DFT results

stannic sulfide (SnS₂) (space group R3̄m), +1.6% biaxial strain in the (0001) plane, other dimensions held
functional: HSE06+D3(BJ)
remark: without LO-TO splitting
highest optical phonon frequency at Γ: 365 cm⁻¹
measured: unstrained SnS2 (P-3m1): highest zone-centre phonon 339 cm⁻¹ (single crystal, room-temperature far-infrared reflectivity)

ordered CuGaSe₀.₅S₁.₅ (space group C2)
functional: B3LYP
remark: doubtful: it includes the strain energy of another functional's geometry
excess enthalpy over a mechanical mixture of I4̄2d CuGaSe₂ and I4̄2d CuGaS₂: 6.262 meV/atom

Al₃N₂P (space group P3m1)
functional: rev-vdW-DF2
electronic DOS in a window of about ±0.2 eV centered on the Fermi energy: 0.103 states/eV per atom
G_Hill: 65.69 GPa
Hill Young's modulus EH: 167.5 GPa
c11: 207.2 GPa
c12: 61.99 GPa
c13: 72.80 GPa

Sr4BaS5 (space group I4/mmm)
functional: DFT (r2SCAN)
unit-cell edge length a: 4.338 Å
c-axis lattice parameter: 30.60 Å
density: 3.737 g cm⁻³
mean nearest-neighbour distance: 3.013 Å

Sc4Pd3PtZn2 (space group Cm)
functional: HISS
electronic DOS in a window of about ±0.4 eV centered on the Fermi energy: 0.449 states/eV per atom
excess enthalpy over a mechanical mixture of Immm Sc₂Pd₂Zn and Immm Sc₂Pt₂Zn: -6.155 meV/atom

VCrB₂ (space group Amm2), at 10 GPa
functional: GAM
average volume per atom: 8.1 Å^3/atom

Ca₃Sb₂S₄Te₂ (space group R3̄m)
functional: rVV10
formation energy per atom: -1.36 eV atom⁻¹

TiGe₃C₄ (space group P3m1)
functional: hybrid DFT (HSE06)
calculated minimum direct band gap: 2.411 eV

Al₆P₃SbAs₂ (space group Cm), on the lattice of Ga6P3SbAs2
functional: DFT (PBEsol)
remark: without LO-TO splitting
highest optical phonon frequency at Γ: 436 cm⁻¹

Y₂InS (space group R3̄m)
functional: DFT (PBEsol)
average volume per atom: 24.2 Å^3/atom

MgZnGa (space group F4̄3m)
functional: AM05
remark: without LO-TO splitting
highest optical phonon frequency at Γ: 239 cm⁻¹

ZrHf2Se4Te2 (space group P3m1), on the lattice of ZrPt2Se4Te2
functional: DFT (LDA)
electronic DOS in a window of about ±0.2 eV centered on the Fermi energy: 0.249 states/eV per atom